{"formula": "titanium tantalum tungsten nitride Ti₂TaW₂N₅", "sg": "#156", "case": "W_Ti (q = 0) defect (site 2 of 2), 40-atom cell", "xc": "DFT-PBEsol", "D(E) averaged from about 0.4 eV below to about 0.4 eV above EF [states/eV per atom]": 0.383}
{"formula": "intermetallic Zr₅Pb₃", "sg": "#193", "case": "Sn_Pb defect, 1 in 12", "xc": "DFT-r2SCAN", "substitution energy E_sub [eV]": -0.7}
{"formula": "calcium platinum silicide CaPtSi", "sg": "#14", "case": "(010) surface, 8.6 Å film", "xc": "MS1", "D(E) averaged from about 0.2 eV below to about 0.2 eV above EF [states/eV per atom]": 0.432}
{"formula": "intermetallic YPtSn", "sg": "#189", "case": "(10-10) surface, 19.3 Å film", "xc": "r2SCAN+SOC", "remark": "doubtful: it includes the strain energy of another functional's geometry", "specific surface energy [J m⁻²]": 1.4}
{"formula": "Nb1 S6 Se4 Sn4", "sg": "#156", "case": "Bi_Se defect (site 3 of 4), 1 in 12", "xc": "PET-OMat-S (machine-learned potential)", "remark": "doubtful: it includes the strain energy of another functional's geometry", "substitution energy E_sub [eV]": 1.1}
{"formula": "nickel silver tin antimonide Ni₃AgSn₂Sb", "sg": "#8", "case": "(010) surface, 6.2 Å film", "xc": "DFT-PBEsol", "workfunction [eV]": 4.5}
{"formula": "intermetallic Hf₅NbFe₄", "sg": "#123", "case": "(101) surface, 12.2 Å film", "xc": "DFT-PBEsol", "avg. NN distance rNN [angstrom]": 2.613, "geometric slab thickness excluding atomic radii [angstrom]": 11.47, "closest atom–atom distance [angstrom]": 2.436}
{"formula": "ordered W₀.₅Mo₀.₅S₁.₅Se₀.₅", "case": "ultrathin sheet", "xc": "DFT (LDA)", "remark": "doubtful", "ionization energy [eV]": 5.7}
{"formula": "K2Al2O3F2", "sg": "C2/m", "case": "S substituting for O (4-fold site), 1 in 12", "xc": "DFT-HSE06", "mean dopant–neighbour distance over the 2 closest atoms [angstrom]": 2.228, "relative change in volume per atom [%]": 6.571}
{"formula": "CoPt4Ni4", "sg": "I4/mmm", "case": "(100) surface, 15.8 Å film", "xc": "DFT-PBEsol", "net magnetization [μB per atom]": 0.7}
{"formula": "Ba1 Cl4 Eu3 H4", "sg": "#107", "xc": "DFT-PBEsol", "net magnetization [μB per atom]": 1.8}
{"formula": "YSiO", "sg": "R-3m", "case": "(11-20) surface, 5.6 Å film", "xc": "MACE-MPA-0 (machine-learned potential)", "specific surface energy [J m⁻²]": 1.1}
{"formula": "Cd2 S1 Se2 Zn1", "sg": "#36", "case": "Mg_Zn defect, 1 in 6", "xc": "MACE-MPA-0 (machine-learned potential)", "substitution energy E_sub [eV]": -1.2}
{"formula": "Ag2 As1 S3", "sg": "#8", "case": "Te_S defect (next to 2 Ag and 2 As), 1 in 15", "xc": "DFT (LDA)", "remark": "doubtful: it includes the strain energy of another functional's geometry", "substitution energy E_sub [eV]": 0.6}
{"formula": "hafnium titanium molybdenum silicide HfTi₄MoSi₄", "sg": "#83", "xc": "vdW-DF-C09", "remark": "doubtful: it includes the strain energy of another functional's geometry", "E_form [eV per atom]": -0.8}
{"formula": "rubidium titanium oxide Rb₂Ti₆O₁₃", "sg": "#12", "case": "V_Ti (q = 0) defect (site 2 of 3), 42-atom cell", "xc": "DFT-HSE06", "remark": "doubtful", "calculated largest eigenvalue gap in the neighborhood of the Fermi level [eV]": 1.572}
{"formula": "gadolinium manganese iron silicide Gd₄MnFe₃Si₄", "sg": "#121", "xc": "MACE-MPA-0 (machine-learned potential)", "cell volume per atom [A^3/atom]": 18}
{"formula": "TaWN", "sg": "P4/nmm", "case": "(100) surface, 4.6 Å film", "xc": "DFT-PBEsol", "calculated band gap [eV]": 0.0}
{"formula": "TiO₂-II", "case": "Lu_Ti defect, 1 in 16", "xc": "DD-r2SCANH", "calculated largest eigenvalue gap in the neighborhood of the Fermi level [eV]": 3.875, "calculated highest occupied to lowest unoccupied eigenvalue gap [eV]": 0.000, "experimental value": "TiO2 (Pbcn): band gap = 3.18 eV (powder, nanostructure, valence-loss EELS and UV-VIS diffuse reflectance)"}
{"formula": "rhombohedral BiFeO₃", "sg": "#161", "case": "B_Fe defect, 1 in 8", "xc": "DFT-HSE06", "calculated largest eigenvalue gap in the neighborhood of the Fermi level [eV]": 3.457, "calculated highest occupied to lowest unoccupied eigenvalue gap [eV]": 3.457, "total spin moment per cell [Bohr magnetons]": 5, "largest on-site spin moment [Bohr magnetons]": 4.070}
{"formula": "intermetallic TaPd", "sg": "#129", "xc": "SCAN+rVV10", "D(E) averaged from about 0.4 eV below to about 0.4 eV above EF [states/eV per atom]": 0.552}
{"formula": "double perovskite Sr₂GaTaO₆", "sg": "#225", "case": "V_Sr (q = 0) defect, 40-atom cell", "xc": "DFT-r2SCAN", "average nearest-neighbor outward relaxation at the defect site [angstrom]": 0.084, "largest displacement of a host atom [angstrom]": 0.084}
{"formula": "indium aluminum antimonide In₂AlSb₃", "sg": "#59", "case": "(100) surface, 10.0 Å film", "xc": "DFT-r2SCAN", "D(E) averaged from about 0.2 eV below to about 0.2 eV above EF [states/eV per atom]": 0.325}
{"formula": "zinc gallium oxide ZnGa₂O₄", "sg": "#74", "case": "V_Zn (q = 0) defect, 28-atom cell, from the pure elements", "xc": "DFT-HSE06", "remark": "doubtful: it includes the strain energy of another functional's geometry", "formation enthalpy [eV]": 6.9}